DFT results

hexagonal lanthanum oxide (P-3m1) (+3% uniaxial strain along [11-20], other dimensions held) was studied in HSE06, where its calculated band gap equals 5.17 eV. In the lab, unstrained La2O3 (P-3m1) shows a band gap of 5.4 eV (single crystal, optical absorption edge).
Within MS-B86bl, Au2C (P63/mmc) is found to have a formation energy of 1.39 eV/atom.
Within MACE-MPA-0 (machine-learned potential), La6Al2O (Fm-3m) (-0.75% uniaxial strain along [110]) (remark: without LO-TO splitting) is found to have a highest zone-center phonon frequency of 242 cm-1.
Within r2SCAN, BaSr5Se2Te4 (C2/m) is found to have a mean distance from Sr to its 6 nearest neighbours of 3.299 Å and a mean distance from Ba to its 6 nearest neighbours of 3.398 Å.
Within WC, Hf3ZrAl2 (P-3m1) (on the lattice of Hf3NbAl2) is found to have a density of states within about 0.2 eV of the Fermi level of 0.902 states/eV per atom.
HfNb2VC4 (P4/mmm) was studied in HISS, where its density of states within about 0.2 eV of the Fermi level equals 0.354 states/eV per atom.
Na2SnGeBr6 (R3) was studied in MACE-MPA-0+D3(BJ) (machine-learned potential), where its lowest optical phonon at the zone centre (negative if imaginary) equals 30.37 cm⁻¹.
BaHOBr (P63mc) (on the lattice of SrHOBr) was studied in LDA, where its calculated smallest direct gap equals 4.416 eV.
Within HSE06+BSE, ScAl2N3 (P3m1) is found to have a binding energy of the lowest direct exciton of 0.472 eV, an energy of the lowest bright exciton of 3.821 eV and a refractive index at 589 nm with excitons of 2.462.
Within PBEsol+DMFT, FeSi-type RuSi (P213) (-3% biaxial strain in the (111) plane) is found to have a calculated band gap of 0.00 eV. In experiments on unstrained RuSi (P213), the band gap is 0.31 eV (activated resistivity).
Within PBEsol, Zn4SSe2Te (Pmm2) is found to have a mean electron effective mass of 0.10 m_e.
Ba2CuZnSn2 (P-6m2) was studied in PBEsol, where its volume equals 29.8 Å³/atom.
LiYAuAl (F-43m) was studied in PBEsol, where its volume equals 18.0 Å³/atom.
BeZn3Te4 (P-43m) (+1.5% biaxial strain in the (111) plane, other dimensions held) was studied in r2SCAN, where its static dielectric constant equals 10.3.
dinickel germanide (P63/mmc) (+1% biaxial strain in the (11-20) plane) was studied in PBEsol, where its lowest optical phonon at the zone centre (negative if imaginary) equals 93.98 cm⁻¹.
Within PBEsol, Sc3Al3PNO6 (Cm) is found to have a formation energy of -2.54 eV/atom.
Within r2SCAN, Ir2CuZn (P4mm) (+0.75% uniaxial strain along [100]) is found to have a volume of 13.4 Å³/atom.
Within HSE06, alpha-SrSiO3 (C2/c) (-0.8% biaxial strain in the (100) plane) is found to have a lowest optical phonon at the zone centre (negative if imaginary) of 88.09 cm⁻¹.
HfTaV (Imma) was studied in HSE06, where its lowest optical phonon at the zone centre (negative if imaginary) equals -115.8 cm⁻¹.
Within r2SCAN, anti-CdI2-type dititanium oxide is found to have a resistivity times mean free path, ρλ (in the basal plane) of 21.21 10⁻¹⁶ Ω m² and a resistivity times mean free path, ρλ (along c) of 11.02 10⁻¹⁶ Ω m².
Within HSE06, K3NaSiCN4 (Cm) (remark: doubtful: it includes the strain energy of another functional's geometry) is found to have an energy of mixing from K4SiCN4 and Na4SiCN4 in the C2/m structure of 18.41 meV/atom.
Ti4PdPt3Ge4 (P-43m) was studied in r2SCAN, where its volume equals 17.5 Å³/atom.
AlHfPd2 (P4/mmm) was studied in HSE06, where its calculated band gap equals 0.00 eV. In experiments on AlHfPd2 (L2_1, Fm-3m), the band gap is 0 eV (a metal, no gap).
Within LDA, IrCu2 (C2/m) is found to have a volume of 12.1 Å³/atom.
Ba2Sr2AsSbI2 (P2/m) (on the lattice of Ba2Sr2AsSbBr2) was studied in HSE06, where its mean distance to the nearest neighbour equals 3.258 Å and its mean distance from the I site to its 6 nearest neighbours equals 3.569 Å.
Within HSE06, NiRhF6 (R-3) (+2.4% biaxial strain in the (0001) plane, other dimensions held) is found to have a net magnetic moment of 0.38 μB/atom.
Mg2Hg2SSe3 (P3m1) was studied in PBEsol, where its volume equals 26.6 Å³/atom.
Within HSE06, Mn3Co4Sn (I4/mmm) is found to have a net magnetic moment of 2.28 μB/atom.
Sr (Im-3m) was studied in r2SCAN, where its density of states within about 0.2 eV of the Fermi level equals 1.618 states/eV per atom, its mean Fermi velocity equals 2.966 10⁵ m/s, its shear modulus (Hill average) equals 4.15 GPa, its Young's modulus (Hill average) equals 11.03 GPa, its energy relative to the fcc structure equals 7.18 meV/atom and its Poisson's ratio (Hill average) equals 0.328. In experiments on Sr (Fm-3m), the Young's modulus is 15.6 GPa. In experiments on Sr (α (A1), Fm-3m), the shear modulus is 6.03 GPa (298 K) and the Poisson's ratio is 0.28 (298 K).
Within LDA, FeZn3Te4 (P-42m) is found to have a calculated band gap of 0.00 eV.
WNb4 (P-1) was studied in r2SCAN, where its volume equals 17.5 Å³/atom.
Within PBEsol, ScCd2BiO6 (R3) (remark: doubtful) is found to have a mean electronic relative permittivity of 5.830 and a long-wavelength refractive index (mean over directions) of 2.414.